Calculated properties

formula	space group	case	experiment	functional	remark	result
CaLaNi2Si4	Amm2	+1% biaxial strain in the (100) plane	-	GGA-PBEsol	-	volume 17.2 Å³ per atom
CrB-type BV	#63	-1.6% [010] uniaxial strain	unstrained BV (Cmcm): volume = 9.43 Å³/atom (diffraction)	LAK	-	volume 9.1 Å³ per atom
RuMn	R-3m	-	-	r2SCAN+rVV10	not the ground state; doubtful	density of states within about 0.2 eV of the Fermi level 1.448 states/eV per atom; mean Fermi velocity 3.430 10⁵ m/s
Cd4S2SeTe	R3m	-0.75% uniaxial strain along [1-100]	-	GGA-PBEsol	-	energy relative to the unstrained cell 0.190 meV/atom; uniaxial stress, positive in tension -0.297 GPa
trigonal N$_{4}$Ta$_{2}$TiW	#156	-	-	r²SCAN	doubtful	resistivity at 300 K 63.3 μΩ cm
SiGe3N4O2	P1	-	-	GGA-PBEsol	-	longitudinal speed of sound in a polycrystal 6.862 km/s; transverse speed of sound in a polycrystal 3.986 km/s; elastic Debye temperature 562.9 K
CaCu2SiS4	I-42m	-	-	r²SCAN	-	density 3.429 g/cm³; mean distance to the nearest neighbour 2.257 Å; lattice constant a 5.876 Å; lattice constant c 9.074 Å; mean distance from the Ca site to its 4 nearest neighbours 2.745 Å
tetragonal ordered Mg$_{0.75}$Cd$_{0.125}$Zn$_{0.125}$Te	#123	-	-	GGA-PBEsol	doubtful	density of states within about 0.4 eV of the Fermi level 0.290 states/eV per atom